First-principles data

With r2SCAN+rVV10, we obtain for orthorhombic TiLa2O5 (temperature: 300) a κL along the highest-κ direction at room temperature (r2SCAN, BTE) of 4.46 W/mK, an average lattice thermal conductivity κL at room temperature without isotope scattering (Boltzmann transport equation, r2SCAN) of 2.83 W/mK, a relative weight of four-phonon processes in the scattering of heat-conducting phonons at room temperature (r2SCAN Boltzmann transport) of 15.4 %, a phonon mean free path at 50% cumulative lattice thermal conductivity at room temperature (BTE, r2SCAN) of 15.6 nm, a phononic thermal conductivity κph parallel to the crystallographic a axis at room temperature from the BTE at the r2SCAN level of 1.99 W/mK and a phonon thermal conductivity along b at room temperature from r²SCAN Boltzmann transport calculations of 4.46 W/mK. With Boltzmann equation in PET-MAD, on a structure that the potential relaxed and DFT didn't, we obtain for Be6CuBSe8 in P-42m, tetragonal (temperature: 300) a mean lattice thermal conductivity κL at room temperature (BTE, machine learning potential) of 23.67 W/mK, a largest eigenvalue of the κl tensor at room temperature (MLIP + BTE) of 25.19 W/mK, a κL along the lowest-κ direction at room temperature (MLIP, BTE) of 20.61 W/mK, a max-to-min anisotropy ratio of the phonon thermal conductivity at room temperature from BTE calculations with a machine-learned force field of 1.22, an average isotopically pure lattice thermal conductivity at room temperature (BTE, machine-learning potential) of 27.02 W/mK and a mean relative phonon linewidth at room temperature (BTE, machine-learning potential) of 0.49 %. Calculations on ZnIn2Se4 in I-4 with r2SCAN+rVV10 with the gap of HSE06, with independent particles yield a film extinction coefficient at 248 nm of 1.20 and an optical constant n of the film at a wavelength of 248 nm of 2.99. Calculations on Mo2O11P2 in Pc, monoclinic with r2SCAN+U yield a net magnetization of 0.00 μB per atom. With r²SCAN, we obtain for Cu4Lu2O5 in P21/m, monoclinic a compression modulus of 125 GPa. With r²SCAN, we obtain for Ba2Rb2O in P63/mmc, hexagonal (remark: the magnetic order is undecided) a net magnetization of 0.00 μB per atom. Calculations on the (100) surface of CdSe in P42/mnm with r²SCAN yield a γ_surf of 0.24 J m⁻². Calculations on In8Tl2CdCs8 in P4/nnc, tetragonal (temperature: 300) with Boltzmann equation in PET-MAD, on a structure that the potential relaxed and DFT didn't yield a mean relative phonon linewidth at room temperature (BTE, machine-learning potential) of 20.26 %. Calculations on Li3Y3Se2O12 in Ia-3d with HSE yield a mean atomic volume of 10.7 Å^3/atom. Calculations on tetragonal chalcocite (Cu2S) with HSE yield a mean atomic volume of 15.1 Å^3/atom. Experiment gives it a volume of 15.02 Å³/atom (diffraction). With HSE, we obtain for Sn2B3N3F4 in P1, triclinic a calculated bandgap of 4.69 eV. Calculations on Ti8C7 in Fm-3m, cubic with r²SCAN yield a 300 K resistivity of 8-nm-wide square nanowires calculated with the r²SCAN functional of 81.4 μΩ·cm. Calculations on TaAgLi2Te4 in P2/m, monoclinic with r²SCAN yield a calculated bandgap of 0.00 eV. Calculations on AlBa3N3 in P21/c, monoclinic (temperature: 900, bands: hse06, carriers: holes, doping: 19) with AMSET without the carriers' screening of phonons (r2SCAN's bands fitted to HSE06's, with spin-orbit coupling) yield an AMSET-predicted Seebeck coefficient α at nh = 10¹⁹ cm⁻³ and T = 900 K of 543 uV/K, an AMSET-calculated p-type power factor maximized over carrier concentration at 900 K of 2.5 μW/(cm K²), a maximum p-type power factor along the best axis at 900 K from AMSET of 3.8 μW/(cm K²), a thermoelectric power factor (PF) anisotropy ratio, best/worst axis, with hole doping optimized for the best axis (AMSET, T = 900 K) of 2.4 and a maximum p-type thermoelectric figure of merit at 900 K (assumed κL) of 0.21. Calculations on RuTcY in Cmcm, orthorhombic with isotropic Eliashberg theory in r2SCAN yield an isotropic Migdal–Eliashberg critical temperature of 3.3 K. Calculations on a (0001) slab of BiGeSe3 in R-3, rhombohedral with r2SCAN+rVV10 yield a γ_surf of 0.14 J m⁻².